Simulation summary

With LDA, we obtain for CdSe2O5 (space group C2/c) (remark: doubtful: it includes the strain energy of another functional's geometry) a heat of formation of -1.13 eV/atom. As measured, CdSe2O5 (phase not stated) has a formation enthalpy of -828 kJ/mol (298 K).
With PET-OMat-S (machine-learned potential), we obtain for ordered Ge0.75Si0.25O2 (space group P2/m, #10) (+1.6% strain applied along the [001] axis) a V/N of 9.4 Å³/atom.
With r2SCAN, we obtain for MnTe (space group I-4m2) (at 1.5 GPa) a maximum spin magnetic moment on a single atom of 4.237 μ_B. Experimentally, MnTe (NiAs type, P63/mmc) at ambient pressure has an ordered moment of 5 μB (for Mn).
With PBEsol, we obtain for ordered GeSe0.25S0.25Te0.5 (space group P2/m, #10) a heat of formation of -0.15 eV/atom.
With TPSS, we obtain for O8Ti3W (space group C2/m, #12) (+2% (001) biaxial strain) (remark: doubtful: the result may owe much to the strain of another method's geometry) a magnetic moment of 0.15 μB/atom.
With PBEsol, we obtain for C3Si2Ta (space group P3m1, #156) a D_calc of 6.526 g/cc, an average nearest-neighbor distance ⟨d_NN⟩ of 1.931 Å, a lattice parameter along the a axis of 3.160 Å, a unit-cell parameter c of 16.08 Å and an average of the 4 shortest interatomic distances from the Ta site of 2.065 Å.
Calculations on B11 CuTi (4 GPa) with PBEsol yield a density of states N(E) averaged over approximately E_F ± 0.2 eV of 0.600 states/eV per atom and a ⟨v_F⟩ of 3.819 10⁵ m/s.
Calculations on ordered PbS0.5Se0.5 (space group C2/m, #12) with r2SCANh yield a calculated smallest direct gap of 1.096 eV. In experiments on PbS0.5Se0.5 (alloy, Fm-3m), the band gap is 0.33 eV (300 K).
Calculations on RuSiTa (space group Ima2, #46) (-1% (001) biaxial strain) with r2SCAN yield a V/N of 14.4 Å³/atom.
With MACE-MPA-0+D3(BJ) (machine-learned potential), we obtain for α-BeI2 (space group Ibam) (+1.6% uniaxial strain along [001], other dimensions held) (remark: doubtful: a control may not isolate what it is meant to, or may not be quite as described) a strain energy of 0.910 meV per atom and a uniaxial tensile stress (negative in compression) of 0.549 GPa.
Calculations on YHg (space group Pm-3m) with PBEsol yield a V/N of 24.0 Å³/atom. Measurements on it find a volume of 24.96 Å³/atom (diffraction).
Calculations on Ba2NbO6Sc (space group P4/mmm, #123) with r2SCAN+rVV10 yield a calculated band-gap energy of 0.85 eV.
With GLLB-SC, we obtain for Ag2BaS4Sn (space group I222, #23) (+0.5% (001) biaxial strain) a calculated band-gap energy of 1.39 eV. Measurements on unstrained Ag2BaS4Sn (orthorhombic, I222) find a band gap of 1.77 eV (single crystal).
Calculations on CrHfN3Nb (space group P3m1, #156) (+1% strain applied along the [0001] axis) with AM05 yield a magnetic moment of 0.37 μB/atom.
With PBEsol, we obtain for cubic perovskite BaO3Zr (uniaxial strain ∥ [111]: +2.4%, transverse dimensions constant) (remark: doubtful) a hole effective mass (harmonic mean over directions) of 1.191 mₑ.
Calculations on stannite Cu2CdGeSe4 (space group I-42m) (-2.4% biaxial strain in the (001) plane) with r2SCAN yield a strain energy of 6.487 meV per atom and a mean biaxial stress (tension positive) of -1.850 GPa.
Calculations on ilmenite-type AsLiO3 (space group R-3, #148) (+0.8% (0001) biaxial strain) with GW (G0W0 from PBE) yield a calculated band-gap energy of 5.82 eV.
Calculations on BaMnSb2 (space group I4/mmm, #139) with MACE-MPA-0 (machine-learned potential) (remark: not the ground state) yield a V/N of 30.8 Å³/atom. Experiment gives it a volume of 31.22 Å³/atom (diffraction).
With PBEsol, we obtain for body-centered cubic La (1 GPa) a density of states N(E) averaged over approximately E_F ± 0.2 eV of 2.751 states/eV per atom and a ⟨v_F⟩ of 3.195 10⁵ m/s.
With PET-MAD-S 1.6+D3(BJ) (machine-learned potential), we obtain for AgNbO3 (space group Fd-3m, #227) a V/N of 14.0 Å³/atom. As measured, AgNbO3 (Pbcm) has a volume of 12.15 Å³/atom (292 K, diffraction).
With SCAN, we obtain for ordered Sn0.5Ge0.5 (space group F222, #22) (-3.6% (100) biaxial strain) a calculated band-gap energy of 0.00 eV.
Calculations on a two-dimensional (2D) nanosheet of GeSb2Se2Te2 (+0.75% equibiaxial in-plane strain) with TPSS (remark: doubtful) yield an electron affinity (EA) of 5.33 eV.
With PBE, we obtain for Cd2MgSeTe2 (space group P3m1, #156) a V/N of 33.3 Å³/atom.
With r2SCAN, we obtain for a sheet of PbPTe3 a calculated smallest direct gap of 1.557 eV.
With PBEsol, we obtain for 2H-BaMnO3 (space group P63/mmc, #194) (3 GPa) (remark: not the ground state) a maximum spin magnetic moment on a single atom of 2.664 μ_B. In the lab, BaMnO3 (P63/mmc) at ambient pressure shows an ordered moment of 1.31 μB (for Mn, 1.7 K, neutron powder diffraction).
With r2SCAN, we obtain for a two-dimensional (2D) nanosheet of NbSSe (+3% equibiaxial in-plane strain) a min. optical phonon freq. at Γ (imag. as negative) of 143.2 cm-1.
With PBEsol, we obtain for CNZr2 (space group P4/mmm, #123) (-1.5% strain applied along the [001] axis) a density of states N(E) averaged over approximately E_F ± 0.2 eV of 0.246 states/eV per atom, a ⟨v_F⟩ of 8.040 10⁵ m/s, a strain energy of 4.645 meV per atom and a uniaxial tensile stress (negative in compression) of -8.130 GPa.
Calculations on NiRu (space group P4/mmm, #123) with PBEsol yield an elastic modulus C13 of 228.3 GPa, an elastic modulus C33 of 369.9 GPa, an elastic modulus C44 of 195.8 GPa, a Voigt-Reuss-Hill Poisson ratio ν_VRH of 0.300, a polycrystalline P-wave velocity of 6.446 km s⁻¹ and a polycrystalline shear wave velocity of 3.446 km s⁻¹.
With SevenNet-0 (machine-learned potential), we obtain for ordered Ca0.5Sr0.5TiO3 (space group Fm-3m, #225) a heat of formation of -3.15 eV/atom.
Calculations on AlBN2 (space group Imm2, #44) (+1.6% strain applied along the [010] axis) with PBE+D3(BJ) yield a V/N of 9.7 Å³/atom.
Calculations on RuSiZr (space group P-62m, #189) (+2% (11-20) biaxial strain) with PBEsol yield a density of states N(E) averaged over approximately E_F ± 0.2 eV of 0.453 states/eV per atom, a strain energy of 13.00 meV per atom and a mean biaxial stress (tension positive) of 6.789 GPa.
With PET-OMat-S (machine-learned potential), we obtain for BaLa2Zr (space group P-6m2, #187) an elastic modulus C44 of 7.74 GPa, a Voigt-Reuss-Hill Poisson ratio ν_VRH of 0.343, a polycrystalline P-wave velocity of 2.340 km s⁻¹, a polycrystalline shear wave velocity of 1.143 km s⁻¹ and a Debye temperature from elastic constants of 115.5 K.